{"formula": "Ga-I", "case": "[100] axis strained uniaxially by -0.5%", "xc": "DFT (PBE)", "V/N [Å³ per atom]": 21, "experiment": "unstrained Ga (Cmce): volume 19.59 Å³/atom (diffraction)"}